{"compound": "trigonal AlBNP", "space_group": "P3m1, #156", "method": "PBEsol", "theoretical E_g (direct) [eV]": 1.253}
{"compound": "trigonal AlGaScN3", "space_group": "P3m1, #156", "system": "on the lattice of ScInAlN3", "method": "r2SCAN+rVV10", "theoretical E_g (direct) [eV]": 2.349}
{"compound": "c-BP", "lab value": "BP (F-43m): smallest direct gap = 4.25 eV (film, photo- and electroreflectance)", "method": "PBE", "theoretical E_g (direct) [eV]": 3.424}
{"compound": "hexagonal ordered CdS0.5Se0.5", "space_group": "P-6m2, #187", "method": "HSE06", "theoretical E_g (direct) [eV]": 0.720}
{"compound": "LiBSiO4", "space_group": "I-4", "system": "at 15 GPa", "method": "HSEsol", "theoretical E_g (direct) [eV]": 9.683}
{"compound": "trigonal Mg2BaSb2", "space_group": "P-3m1, #164", "system": "+1.6% biaxial strain in the (0001) plane, other dimensions held", "method": "HSE06@PBE", "theoretical E_g (direct) [eV]": 1.962}
{"compound": "rock-salt CaS", "space_group": "Fm-3m, #225", "lab value": "smallest direct gap = 5.34 eV (NaCl type, single crystal, 2 K, direct gap at X point)", "method": "GW (G₀W₀@LDA)", "theoretical E_g (direct) [eV]": 5.002}
{"compound": "tetragonal InBN2", "space_group": "P-4m2, #115", "method": "HSE06", "theoretical E_g (direct) [eV]": 2.043}
{"compound": "rhombohedral NaNGeO", "space_group": "R3m, #160", "method": "HSE06@PBE", "theoretical E_g (direct) [eV]": 1.613}
{"compound": "antifluorite K2S", "system": "+1% uniaxial strain along [111]", "method": "HSE06@PBE", "theoretical E_g (direct) [eV]": 3.541}
{"compound": "trigonal Hf2N2S", "space_group": "P-3m1, #164", "system": "at 12 GPa", "method": "PBEsol", "theoretical E_g (direct) [eV]": 1.903}
{"compound": "cubic LiH", "space_group": "Fm-3m, #225", "system": "at 5 GPa", "method": "r2SCAN+D3(BJ)", "theoretical E_g (direct) [eV]": 3.490}
{"compound": "clausthalite (PbSe)", "lab value": "smallest direct gap = 0.29 eV (rocksalt, 300 K, direct)", "method": "HSE06@PBE", "theoretical E_g (direct) [eV]": 0.564}
{"compound": "cubic SnPdTi", "space_group": "F-43m, #216", "system": "on the lattice of HfPdSn", "method": "GW (G₀W₀@PBE)", "theoretical E_g (direct) [eV]": 1.360}
{"compound": "tetragonal YTlSe2", "space_group": "I4/mcm, #140", "method": "r2SCAN", "theoretical E_g (direct) [eV]": 1.863}
{"compound": "Li3Sb", "space_group": "Fm-3m", "lab value": "Li3Sb (Fm-3m): smallest direct gap = 3.1 eV (film, optical)", "method": "GW (G₀W₀@PBE)", "theoretical E_g (direct) [eV]": 3.220}
{"compound": "rhombohedral AlBN2", "space_group": "R3m, #160", "system": "+1.6% biaxial strain in the (0001) plane, other dimensions held", "method": "PBEsol", "theoretical E_g (direct) [eV]": 3.858}
{"compound": "MgZnO2", "space_group": "P4/mmm", "system": "+1.2% biaxial strain in the (001) plane", "lab value": "MgZnO2 (alloy, P63mc): band gap = 4.5 eV (film)", "method": "GW (G₀W₀@PBE)", "theoretical E_g (direct) [eV]": 4.447}
{"compound": "cubic SrF2", "space_group": "Fm-3m, #225", "system": "+1.5% biaxial strain in the (110) plane, other dimensions held", "method": "GW (G₀W₀@PBEsol)", "theoretical E_g (direct) [eV]": 10.20}
{"compound": "zinc-blende ZnSe", "space_group": "F-43m", "lab value": "band gap = 2.67 eV (300 K, direct)", "method": "HSE06+D3(BJ)", "theoretical E_g (direct) [eV]": 2.430}
{"compound": "niningerite (MgS)", "system": "+2% uniaxial strain along [001]", "method": "HSE06@PBE", "theoretical E_g (direct) [eV]": 4.785}
{"compound": "ZnO", "space_group": "F-43m", "system": "at 8 GPa", "lab value": "ZnO (zinc blende, F-43m) at ambient pressure: band gap = 3.27 eV", "method": "HSE06@PBE", "theoretical E_g (direct) [eV]": 2.573}
{"compound": "rhombohedral CaCN2", "space_group": "R-3m, #166", "system": "on the lattice of CdCN2", "method": "LDA", "theoretical E_g (direct) [eV]": 4.144}
{"compound": "C", "space_group": "Fd-3m", "system": "-2% biaxial strain in the (001) plane", "lab value": "unstrained C (diamond, Fd-3m): smallest direct gap = 7.5 eV (approximate)", "method": "GFN1-xTB (tight binding)", "theoretical E_g (direct) [eV]": 5.811}
{"compound": "cubic Mg2Si", "space_group": "Fm-3m, #225", "system": "+3% uniaxial strain along [001]", "lab value": "unstrained Mg2Si (Fm-3m): smallest direct gap = 2.17 eV (roughly, at 77 K, by reflectivity)", "method": "r2SCAN+rVV10", "theoretical E_g (direct) [eV]": 2.233}
{"compound": "2H-SiC", "space_group": "P6_3mc, #186", "system": "+2.25% shear strain between [0001] and [11-20]", "lab value": "unstrained SiC (3C, F-43m): smallest direct gap = 6.0 eV (298 K)", "method": "PBE0", "theoretical E_g (direct) [eV]": 5.824}
{"compound": "Al2BAs3", "space_group": "P3m1", "system": "+2.4% shear strain between [1-100] and [0001]", "method": "HSE06@PBE", "theoretical E_g (direct) [eV]": 1.128}
{"compound": "rock-salt LiF", "lab value": "band gap = 14.2 eV", "method": "HSE06", "theoretical E_g (direct) [eV]": 11.60}
{"compound": "fluorite-type SrCl2", "lab value": "band gap = 7.5 eV", "method": "LDA", "theoretical E_g (direct) [eV]": 5.718}
{"compound": "zinc-blende GaAs", "lab value": "band gap = 1.4 eV (zincblende)", "method": "HSE06", "theoretical E_g (direct) [eV]": 1.410}
{"compound": "rosiaite-type PbSb2O6", "method": "PBE0@PBE", "theoretical E_g (direct) [eV]": 4.242}
{"compound": "rhombohedral SnMgN2", "space_group": "R-3m, #166", "lab value": "SnMgN2 (alloy, Fm-3m): band gap = 2.3 eV", "method": "HSE06@PBE", "theoretical E_g (direct) [eV]": 3.265}